{"compound": "cubic AlIn3Sb4", "space_group": "P-43m, No. 215", "method": "PET-OMAD-S (machine-learned potential)", "remark": "without LO-TO splitting", "highest Γ-point phonon frequency [cm⁻¹]": 285}
{"compound": "rock-salt PbSe", "system": "4 GPa", "lab value": "PbSe (Fm-3m) at ambient pressure: volume = 28.67 Å³/atom (298 K, diffraction)", "method": "GFN1-xTB (tight binding)", "atomic volume [A^3/atom]": 25}
{"compound": "Na2PtH4", "space_group": "I4/mmm", "system": "-1% biaxial strain in the (001) plane", "method": "DFT-HSE06", "computed bandgap energy [eV]": 3.2}
{"compound": "CuAl", "space_group": "P4/mmm", "method": "DFT-PBEsol", "ρλ figure of merit for basal-plane transport [10⁻¹⁶ Ω m²]": 9.734, "ρλ along the c-axis [10⁻¹⁶ Ω m²]": 6.861}
{"compound": "α-Sn", "space_group": "Fd-3m, No. 227", "system": "+3% equibiaxial strain in (001), other strain components zero", "method": "PBE+SOC", "mean density of states in a window of roughly ±0.2 eV centred on EF [states/eV per atom]": 0.094}
{"compound": "zinc-blende ZnSe", "lab value": "highest zone-centre phonon = 207 cm⁻¹ (zincblende, Raman scattering)", "method": "DFT-PBEsol", "remark": "without LO-TO splitting", "highest Γ-point phonon frequency [cm⁻¹]": 210}
{"compound": "L12 Ni3Ge", "system": "4 GPa", "lab value": "Ni3Ge (ordered Cu3Au type, Pm-3m) at ambient pressure: a = 3.57 Å", "method": "DFT-PBEsol", "unit-cell parameter a [Å]": 3.504, "density ρ [g/cm3]": 9.596, "average nearest-neighbour interatomic distance [Å]": 2.478, "min. Ni–1NN distance [Å]": 2.478, "maximum first-shell Ni–neighbour separation r_max [Å]": 2.478, "(V − V0)/V0 [%]": -1.731}
{"compound": "cubic Pb3NBi", "space_group": "Pm-3m, No. 221", "method": "DFT-PBE", "atomic volume [A^3/atom]": 27}
{"compound": "cubic Cu2O", "space_group": "Pn-3m, No. 224", "system": "(001) in-plane biaxial strain of -1.5%", "lab value": "unstrained Cu2O (Pn-3m): volume = 12.96 Å³/atom (diffraction)", "method": "rigid-ion Morse (force field)", "atomic volume [A^3/atom]": 13}
{"compound": "hexagonal PdAg2Au", "space_group": "P-6m2, No. 187", "system": "using the AuAg2In cell parameters", "method": "DFT-PBEsol", "average nearest-neighbour interatomic distance [Å]": 2.869, "mean bond length between the Pd site and its 12 nearest neighbours [Å]": 2.931}
{"compound": "Sc2InYN4", "space_group": "R-3m", "method": "DFT-PBEsol", "atomic volume [A^3/atom]": 12}
{"compound": "trigonal NbZrCN", "space_group": "P3m1, No. 156", "method": "DFT-r2SCAN", "ρλ figure of merit for basal-plane transport [10⁻¹⁶ Ω m²]": 35.37, "ρλ along the c-axis [10⁻¹⁶ Ω m²]": 17.37}
{"compound": "fcc Ir", "system": "10 GPa", "lab value": "Ir (Fm-3m) at ambient pressure: volume = 14.15 Å³/atom (diffraction)", "method": "PET-MAD-S 1.6 (machine-learned potential)", "atomic volume [A^3/atom]": 14}
{"compound": "diamond (C)", "system": "[001] axis strained by +1.6%, remaining dimensions unchanged", "method": "MEAM (force field)", "strain energy [meV per atom]": 2.836, "longitudinal stress in uniaxial tension (+) or compression (−) [GPa]": 10.02}
{"compound": "Si2GeSn", "space_group": "P-4m2", "system": "-1.5% biaxial strain in the (001) plane", "method": "DFT-PBEsol", "Debye temperature from elastic wave velocities [K]": 375.4}
{"compound": "B3 AlAs", "system": "(111) in-plane biaxial strain of -1%", "lab value": "unstrained AlAs (F-43m): volume = 22.67 Å³/atom (diffraction)", "method": "MS2", "atomic volume [A^3/atom]": 23}
{"compound": "IrCuAl2", "space_group": "P4/mmm", "method": "PET-OMat-S (machine-learned potential)", "remark": "without LO-TO splitting", "highest Γ-point phonon frequency [cm⁻¹]": 370}
{"compound": "rhombohedral ZnMgO2", "space_group": "R3m, No. 160", "system": "(0001) in-plane biaxial strain of -0.75%", "method": "DFT-PBEsol", "ε⊥ (normal to the (0001) plane) [%]": 0.572}
{"compound": "rhombohedral RbCsO6Br2", "space_group": "R3m, No. 160", "method": "DFT-PBEsol", "elastic stiffness constant C33 [GPa]": 22.52, "elastic stiffness constant C44 [GPa]": 10.99, "maximum zone-centre phonon frequency ω_max of the modelled cell [cm⁻¹]": 786.5, "RbO3Br–CsO3Br mixing energy (R3m endmembers as reference) [meV per atom]": 3.259, "Poisson's ratio (Hill)": 0.248, "longitudinal wave speed cL in a polycrystal [km s⁻¹]": 2.796}
{"compound": "cubic Li8Te3S", "space_group": "Pm-3m, No. 221", "method": "DFT (LDA)", "harmonic mean of the directional hole effective masses [m0]": 0.488}
{"compound": "Zn2STe", "space_group": "P3m1", "system": "+3% biaxial strain in the (0001) plane", "method": "DFT-PBE", "atomic volume [A^3/atom]": 26}
{"compound": "hcp Cd", "system": "3 GPa", "method": "WC", "mean density of states in a window of roughly ±0.2 eV centred on EF [states/eV per atom]": 0.219, "average vF [10⁵ m/s]": 14.19}
{"compound": "berndtite (SnS2)", "space_group": "P-3m1, No. 164", "system": "(0001) in-plane biaxial strain of +1.5%", "lab value": "unstrained SnS2 (2H, P-3m1): a = 3.638 Å", "method": "PBE+D3(BJ)", "unit-cell parameter a [Å]": 3.723, "average nearest-neighbour interatomic distance [Å]": 2.598, "min. Sn–1NN distance [Å]": 2.598, "maximum first-shell Sn–neighbour separation r_max [Å]": 2.598}
{"compound": "rhombohedral InYN2", "space_group": "R-3m, No. 166", "method": "DFT-PBEsol", "atomic volume [A^3/atom]": 13}